Simulation summary

Cu<sub>4</sub>N [Pm-3m], in the Co<sub>4</sub>N lattice by r2SCAN => K<sub>0</sub> 247 GPa
L10 NiPd by PET-OMat-S (machine-learned potential) (remark: without LO-TO splitting) => top zone-centre optical mode 238 cm-1
NbWRu2Co2 [Imm2] by PBEsol => calculated electronic band gap 0.00 eV
C<sub>6</sub>H<sub>16</sub>Al<sub>2</sub>Cl<sub>4</sub>N<sub>2</sub> [P-1], uniaxial strain ∥ [010]: -1% by r2SCAN+D3(BJ) => atomic volume 11.1 Å³ per atom
Pt5Si [P-62m] by HSE06 => calculated electronic band gap 0.00 eV
CrBiTe₂ [No. 166] by optPBE-vdW => density of states within about 0.4 eV of the Fermi energy 0.437 states/eV per atom, largest local spin magnetic moment μ<sub>spin</sub> 2.798 μB
GdNi<sub>2</sub>P<sub>2</sub> [I4/mmm], uniaxial strain ∥ [100]: -1.6% by PBEsol => unit cell dimension c 9.382 angstrom, density 8.160 g cm⁻³, average nearest-neighbour interatomic distance 2.379 angstrom, shortest Ni nearest-neighbour distance 2.239 angstrom, longest Ni bond length in the first coordination shell 2.261 angstrom, mean strain normal to the load axis 0.406 %
SnSiS<sub>2</sub>Se<sub>2</sub>, sheet by PBEsol => lowest Γ-point phonon frequency excluding acoustic modes (imaginary reported as negative) 96.70 cm-1
potassium uranate [I4/mmm], +1% (100) biaxial strain by MACE-MPA-0 (machine-learned potential) => ΔE vs. the undeformed cell 1.449 meV atom⁻¹, half-trace of the in-plane stress tensor (compression negative) 1.222 GPa
BaNa<sub>6</sub>As [R-3m] by PBEsol => ΔH<sub>f</sub> -0.09 eV/atom
Mn<sub>2</sub>NiPdAl<sub>4</sub> [Pmmm] by PBEsol => net magnetic moment μ 0.50 μB/atom
GaSeTe [P1] by HISS => calculated electronic band gap 1.85 eV
Ag<sub>2</sub>ZnAsSeS<sub>3</sub> [Cc] by HSE06 (remark: doubtful: the cells may differ in a second way, such as a distortion that only some of them made, so their differences needn't come from the stated change) => calculated electronic band gap 0.00 eV
K3Li2Nb5O15 [P4/mbm], +3% biaxial strain in the (110) plane by PET-OMat-S+D3(BJ) (machine-learned potential) => ΔE vs. the undeformed cell 24.44 meV atom⁻¹, half-trace of the in-plane stress tensor (compression negative) 9.456 GPa
WMoN<sub>2</sub> [P-6m2], in the NbMoN<sub>2</sub> lattice by LDA => density of states within about 0.2 eV of the Fermi energy 0.552 states/eV per atom, mean Fermi velocity ⟨v<sub>F</sub>⟩ 5.908 10⁵ m/s
SrSnZr2O6 [R3] by r2SCAN => reciprocal of the direction-averaged inverse hole effective mass 1.272 m_e
InAl<sub>3</sub>As<sub>3</sub>P [Amm2], [100], [001] shear strain component = +4.5% by HSE06 => calculated direct gap E<sub>g</sub>,dir 1.757 eV, median optical transition energy 5.210 eV, ΔE vs. the undeformed cell 7.833 meV atom⁻¹, stress in shear 2.373 GPa
TaTi<sub>2</sub>Si<sub>3</sub>C<sub>6</sub> [P3m1] by PET-OMat-S (machine-learned potential) (remark: without LO-TO splitting) => top zone-centre optical mode 776 cm-1
Ni<sub>2</sub>Cu<sub>7</sub> [Immm] by r2SCAN => lattice parameter a 2.504 angstrom, b lattice parameter 3.552 angstrom, unit cell dimension c 22.60 angstrom, density 9.288 g cm⁻³, average nearest-neighbour interatomic distance 2.475 angstrom
OsS<sub>2</sub>I<sub>12</sub> [C2/m] by rMS-RPBEl => net magnetic moment μ 0.13 μB/atom
Cu2ZnGeSe4 [Pmn21] by SOGGA11-X => E<sub>onset</sub> (α = 10 μm⁻¹) 3.382 eV, optical reflectance for 589 nm light 20.41 %, refractive index n (λ = 589 nm) 2.648, imaginary refractive index (589 nm) 0.000, refractive index n (λ = 193 nm) 3.116, imaginary refractive index (193 nm) 1.330
Bi<sub>2</sub>Ge<sub>3</sub>O<sub>9</sub> [P6<sub>3</sub>/m], -1.2% (11-20) biaxial strain by rev-vdW-DF2 => calculated direct gap E<sub>g</sub>,dir 2.924 eV
FeCo<sub>8</sub> [I4/mmm], uniaxial strain ∥ [100]: +2% by r2SCAN => net magnetic moment μ 1.90 μB/atom
Mn<sub>2</sub>Ga<sub>3</sub> [P-3m1] by PBEsol+SOC => density of states within about 0.2 eV of the Fermi energy 0.672 states/eV per atom, largest local spin magnetic moment μ<sub>spin</sub> 1.692 μB, largest magnitude of the atomic orbital moment μ<sub>L</sub> 0.020 μB
gamma-titanium aluminide by r2SCAN => atomic volume 16.1 Å³ per atom
simple hexagonal germanium by r2SCAN => atomic volume 18.6 Å³ per atom [observed: Ge (Fd-3m): volume 22.64 Å³/atom (298 K, diffraction)]
Y<sub>2</sub>Hf<sub>3</sub>N<sub>4</sub> [P-3m1] by PBEsol => ΔH<sub>f</sub> -1.72 eV/atom
VReSe<sub>3</sub>Te [Pm], -2% (001) biaxial strain by r2SCAN+D3(BJ) => density of states within about 0.2 eV of the Fermi energy 0.294 states/eV per atom, ΔE vs. the undeformed cell 10.20 meV atom⁻¹, half-trace of the in-plane stress tensor (compression negative) -3.968 GPa
lanthanum disilicate [C2/m] by G0W0+BSE (remark: doubtful) => binding energy E<sub>b</sub> of the lowest-energy direct exciton 0.844 eV, index of refraction n at a wavelength of 589 nm accounting for electron-hole attraction 1.797 [observed: La2Si2O7 (phase not stated): refractive index 1.752 (at 589 nm, least principal value)]
Yb<sub>4</sub>P<sub>2</sub>O [I4/mmm] by PBEsol (remark: doubtful) => mean high-frequency relative permittivity 9.314, static refractive index n(0) averaged over directions 3.052
TiCo<sub>3</sub>B<sub>2</sub> [P6/mmm] by PBEsol (remark: without LO-TO splitting) => top zone-centre optical mode 750 cm-1
scandium monotelluride [P6<sub>3</sub>/mmc], (10-10) biaxial strain, ε<sub>∥</sub> = +1.5%, ε<sub>⊥</sub> = 0 by HSE06 => calculated electronic band gap 0.00 eV